Compound & Space group & System & Functional & Calculated band gap [eV] & expt. \\
\hline
FeNi$_2$Pt & P-6m2, #187 & (11-20) slab, 3.9 Å thick film & DFT-PBE & 0.0 & - \\
InO$_{14}$Sc$_3$Si$_4$ & C2, #5 & - & HSEsol & 5.8 & - \\
AlN$_5$Sc$_4$ & I4/mmm, #139 & (1 1 0) slab, 4.5 Å thick film & DFT (LDA) & 0.7 & - \\
As$_3$In$_4$Sb & P-43m, #215 & - & WC & 0.0 & - \\
Ba2SrCl6 & P-62m & - & PBE+D4 & 4.5 & - \\
Nb2WCN2 & Amm2 & (010) surface, 4.4 Å film & DFT-PBEsol & 0.0 & - \\
CoNi2Si6 & I4/mmm & (100) surface, 5.7 Å film & DFT-PBEsol & 0.0 & - \\
As$_4$Ga$_5$P & R3m, #160 & (11-20) slab, 6.0 Å thick film & DFT-r2SCAN & 0.6 & GaP0.2As0.8 (alloy, F-43m): band gap = 1.67 eV (polycrystal, 1e+17 carriers per cm³, 300 K, direct, electroreflectance) \\
In$_4$S$_2$SeTe & P3m1, #156 & - & PBE0 & 1.5 & - \\
CuY & - & (110) slab, thickness ≈ 7 Å & DFT (LDA) & 0.0 & - \\
TiHf2S6 & - & sheet & DFT-r2SCAN & 0.8 & - \\
Ga2AlAs3 & Imm2 & (010) surface, 6.0 Å film & DFT-r2SCAN & 0.6 & - \\
BaCd$_2$Sb$_2$ & P-3m1, #164 & (10-11) slab, 7.3 Å thick film & DFT-PBEsol & 0.6 & - \\
Br$_2$InNbP$_2$ & Pm, #6 & isolated sheet, layer count 2 & HSE06@PBE & 0.6 & - \\
GeSiO4 & C2 & - & DFT-HSE06 & 5.7 & - \\
CuS & Cmcm, #63 & - & DFT (LDA) & 0.0 & - \\
CoRh & P-6m2, #187 & - & RPBE & 0.0 & - \\
HfN$_8$Si$_3$Zr$_2$ & Pm, #6 & - & HSE06@PBE & 3.2 & - \\
Bi$_2$Li$_9$Sb & Immm, #71 & - & GW (G0W0 from PBE) & 0.9 & - \\
orthorhombic SeSn & Pnma, #62 & - & rev-vdW-DF2 & 0.6 & band gap = 0.8 eV (orthorhombic layered (GeS type), single crystal, 300 K, optical reflectance) \\
Ga$_2$In$_2$Se$_3$Te & Pm, #6 & isolated sheet, layer count 2 & PBE+D3(BJ) & 1.0 & - \\
Mo3ReS8 & Cm & sheet, 2 layers & r²SCAN+rVV10 & 0.0 & - \\
HfSi$_4$Ti & P2/c, #13 & - & DFT-PBE & 0.0 & - \\
In & - & (0001) slab, ~14 Å thick, outermost In replaced by Bi & DFT-PBE & 0.0 & - \\
Cl$_3$Ga$_4$N$_3$ & Cm, #8 & isolated sheet, thickness 1 layer & HSE06@PBE & 3.4 & - \\
AlGa$_2$NP$_2$ & Cm, #8 & (0 1 0) slab, 7.3 Å thick film & rSCAN & 2.0 & - \\
GaInP$_2$ & Pmn2$_1$, #31 & (1 0 0) slab, 6.0 Å thick film & HSE06@PBE & 1.2 & bulk Ga0.5In0.5P (alloy, F-43m): band gap = 1.9 eV (298 K, direct, random alloy (disordered Ga/In)) \\
Mo$_5$Ti & P4/mmm, #123 & (1 0 1) slab, 9.0 Å thick film & DFT-PBE & 0.0 & - \\
AlAs$_3$In$_2$ & I-4m2, #119 & - & HSEsol & 1.0 & - \\
AgSc & - & (110) film, about 7 Å thick & DFT-PBEsol & 0.0 & - \\
Al$_3$As$_2$BSb$_2$ & Amm2, #38 & - & B3PW91 & 1.0 & - \\
Ge$_4$SeSnTe$_4$ & R3m, #160 & (11-20) slab, 6.3 Å thick film & HSE03 & 0.9 & - \\